Calculated properties

PBEsol gives Ti3Nb3Pt2 (Pmm2) a formation enthalpy of -0.59 eV per atom.

r2SCAN+rVV10 predicts that Ta2VCo2Cu (C2/m) has a formation enthalpy of -0.07 eV per atom.

HSE06 gives CuSbTe (Pnma) a formation enthalpy of -0.15 eV per atom.

PET-OMat-S (machine-learned potential) gives CoPdGe4 (R-3m) (remark: doubtful: it relaxed to a cell whose proportions differ from the given one's by over 8%) a formation enthalpy of -0.17 eV per atom.

PET-OMAD-S (machine-learned potential) gives Ca2Zn2SiAl (P-6m2) a formation enthalpy of -0.34 eV per atom.

PBEsol gives ordered In0.2Al0.8N (R-3m) a formation enthalpy of -1.01 eV per atom.

optPBE-vdW predicts that NaLi3Be2S4 (Cm) has a formation enthalpy of -1.30 eV per atom.

r2SCAN+rVV10 gives ZrPdSn (P6_3mc) a formation enthalpy of -0.81 eV per atom.

r2SCAN+rVV10 gives Fe6AlGaGe4 (Immm) a formation enthalpy of -0.07 eV per atom.

LDA predicts that BeHgMnTe3 (Imm2) (remark: not the ground state; doubtful: it includes the strain energy of another functional's geometry) has a formation enthalpy of 0.03 eV per atom.

r2SCAN predicts that In3BP4 (Amm2) has a formation enthalpy of -0.10 eV per atom.

LDA gives 3R-MoTe2 (R3m) (remark: doubtful: it includes the strain energy of another functional's geometry) a formation enthalpy of -0.26 eV per atom. Measurements on MoTe2 (P21/m) find a formation enthalpy of -84 kJ/mol, or -0.2902 eV/atom (powder, 298.15 K, quoted from O'Hare and Hope).